Simulation summary

| formula | space group | system | functional | remark | result | measured |
|---|---|---|---|---|---|---|
| BaAgAs | P6_3/mmc | uniaxially strained by +0.75% along [0001] | TPSS | - | average volume per atom 27.9 Å³/atom | unstrained BaAgAs (P63/mmc): volume 27.32 Å³/atom (diffraction) |
| In4AlP4As | Imm2 | - | MACE-MPA-0 (machine-learned potential) | - | ΔE_f -0.30 eV/atom | - |
| AgInAsCl | P3m1 | +2% biaxial strain parallel to (0001) | PET-MAD-S 1.6 (machine-learned potential) | without LO-TO splitting | highest optical phonon frequency at Γ 229 1/cm | - |
| Ti2NbWCo8 | Pmm2 | +2% biaxial strain parallel to (010) | DFT-PBEsol | - | a-axis lattice constant 4.735 Å; b 4.576 Å; c-axis length 6.702 Å; mass density 9.650 g/cm³; mean distance to the closest neighbouring atom 2.441 Å; min. W–1NN distance 2.701 Å | - |
| PtSe2 | - | sheet, on the lattice of HfSe2 | DFT-PBEsol | doubtful | directional harmonic mean hole mass ⟨1/m_h*⟩⁻¹ 0.795 m0 | - |
| Sc3In3AlN7 | Cm | +2% biaxial strain parallel to (001) | DFT-r2SCAN | - | average volume per atom 11.9 Å³/atom | - |
| CdZnS2 | P-6m2 | started as Amm2 | PET-OMat-S (machine-learned potential) | - | ΔE_f -0.54 eV/atom | - |
| scheelite-type KRuO4 | - | under biaxial strain of +4.5% in the (110) plane, other dimensions fixed | DFT-PBEsol | - | computed energy gap 0.00 eV | - |